First-principles data

ZnFe$_4$F$_{14}$ in C2, #5; r2SCAN+U; ρ$_{calc}$: 3.34 g/cm3
Li2YBiI6 in Pm; r2SCAN+D4; ρ$_{calc}$: 4.77 g/cm3
AuF$_5$ in C2/c, #15; r2SCAN+rVV10; volume: 12.6 Å^3/atom; vs experimental value: AuF5 (Pnma): volume = 14.22 Å³/atom (diffraction)
Ca$_3$WO$_6$ in R-3, #148; HSE06; calculated band gap E$_g$: 4.90 eV; vs experimental value: Ca3WO6 (P21/c): band gap = 3.6 eV (powder, diffuse reflectance)